Calculated properties

CdGaInTe4 (No. 16) by DFT-PBEsol (remark: doubtful) => static relative permittivity 13.9
hexagonal diamond silicon (No. 194) by DFT-PBEsol (remark: doubtful) => static relative permittivity 13.4 [measured: Si (Fd-3m): static permittivity 11.9 (bulk)]
ordered Ge0.5Si0.5O2 (No. 65), -1% biaxial strain parallel to (100) by DFT-PBEsol => static relative permittivity 11.7
AgCl6Cs2Y (No. 225), -1% biaxial strain parallel to (001) by DFT-PBEsol => static relative permittivity 11.1
MgZnO2 (P3m1), +3% uniaxial strain along [0001] by DFT-PBEsol => static relative permittivity 7.7
KH (potassium hydride) (No. 225) by DFT-r2SCAN => static relative permittivity 7.1
alpha-magnesium dichloride (No. 166), under 4 GPa pressure by PBE+D3(BJ) => static relative permittivity 5.4
cubic potassium fluorosilicate (No. 225), +1% biaxial strain parallel to (001) by DFT-PBE => static relative permittivity 6.7
RbCdF3 (rubidium cadmium trifluoride) (No. 221), in the CsCdF3 lattice by DFT-PBE => static relative permittivity 19.9
ordered Cd0.5Zn0.5S0.5Se0.5 (No. 26), under uniaxial strain of -1.2% in the [010] direction by DFT-PBEsol (remark: doubtful) => static relative permittivity 10.1
S2ScTl (No. 194), -1% biaxial strain parallel to (10-10) by DFT-r2SCAN => static relative permittivity 25.7
cubic perovskite KMgF3 (Pm-3m) by DFT-PBE => static relative permittivity 6.9 [measured: static permittivity 5.39 (single crystal, infrared reflectivity at room temperature)]
Mg3SSe2 (P3m1), -1.5% uniaxial strain along [11-20] by DFT-PBE => static relative permittivity 7.1
ordered ZnS0.5Se0.5 (No. 156), +1.2% biaxial strain parallel to (0001) by DFT-PBEsol => static relative permittivity 9.9
nitratine (NaNO3) (R-3c), at 1.5 GPa by DFT-PBE => static relative permittivity 5.3 [measured: NaNO3 (R-3c) at ambient pressure: static permittivity 6.85 (at 166 kHz)]
2H-lead(II) iodide, -3.6% biaxial strain parallel to (0001), zero out-of-plane strain by PBE+D3(BJ) => static relative permittivity 15.4 [measured: unstrained PbI2 (P-3m1): static permittivity 20.8]